Computed values

Crystal & Space group & Case & Theory & Remark & Result & measured \\
\hline
rhombohedral MgVI4 & R-3m, No. 166 & +3.6% uniaxial strain along [11-20], other dimensions held & PBE0 & - & highest spin magnetic moment among all atomic sites 2.844 μ_B & - \\
orthorhombic Ag2FePbS4 & Fmm2, No. 42 & - & HSE06 hybrid DFT & - & highest spin magnetic moment among all atomic sites 3.570 μ_B & - \\
trigonal SnVAsO6 & P312, No. 149 & - & HSE06 hybrid DFT & not the ground state & highest spin magnetic moment among all atomic sites 1.612 μ_B & - \\
triclinic CuNb2O6 & P-1, No. 2 & - & PBEsol+SOC & not the ground state & highest spin magnetic moment among all atomic sites 0.588 μ_B; largest absolute orbital contribution to an atom's magnetic moment 0.044 μ_B & - \\
rhombohedral NiZrO3 & R-3, No. 148 & - & mTASK & - & highest spin magnetic moment among all atomic sites 1.756 μ_B & - \\
orthorhombic Fe2Zn2OTe3 & C222, No. 21 & - & HISS & doubtful: it relaxed to a cell whose proportions differ from the given one's by over 8% & highest spin magnetic moment among all atomic sites 3.613 μ_B & - \\
orthorhombic GdMoN3 & Cmcm, No. 63 & - & PBEsol+SOC & - & highest spin magnetic moment among all atomic sites 6.717 μ_B; largest absolute orbital contribution to an atom's magnetic moment 0.020 μ_B & - \\
tetragonal GdScCu2O2Te2 & P4mm, No. 99 & - & AM05+U & - & highest spin magnetic moment among all atomic sites 6.869 μ_B & - \\
tetragonal Au2MnGeS4 & I-4, No. 82 & on the lattice of Ag2MnGeS4 & DFT-LDA & - & highest spin magnetic moment among all atomic sites 3.968 μ_B & - \\
monoclinic VSeBr & P21/m, No. 11 & - & DFT-LDA & - & highest spin magnetic moment among all atomic sites 2.294 μ_B & - \\
rhombohedral KRhF6 & R-3, No. 148 & at 5 GPa & HSE06 hybrid DFT & - & highest spin magnetic moment among all atomic sites 1.181 μ_B & - \\
wolframite-type NiMoO4 & - & - & rMS-RPBEl & not the ground state & highest spin magnetic moment among all atomic sites 1.635 μ_B & NiMoO4 (C2/m): ordered moment 1.45 μB (for Ni, 1.5 K, neutron powder diffraction) \\
monoclinic PbMnBr2I2 & C2/m, No. 12 & - & r²SCAN+rVV10 & - & highest spin magnetic moment among all atomic sites 4.598 μ_B & - \\
rhombohedral Eu4MgSe2Te3 & R3m, No. 160 & - & PBEsol+U & - & highest spin magnetic moment among all atomic sites 6.739 μ_B & - \\
rhombohedral Ba3NiO4 & R-3c, No. 167 & -2.4% uniaxial strain along [11-20] & HSE06 hybrid DFT & - & highest spin magnetic moment among all atomic sites 1.509 μ_B; strain energy 3.641 meV/atom; uniaxial stress (tension positive) -2.721 GPa & - \\
trigonal Ba2CoZnO2Se2 & P3m1, No. 156 & on the lattice of Sr2CoZnO2Se2 & r2SCAN meta-GGA & - & highest spin magnetic moment among all atomic sites 2.299 μ_B & - \\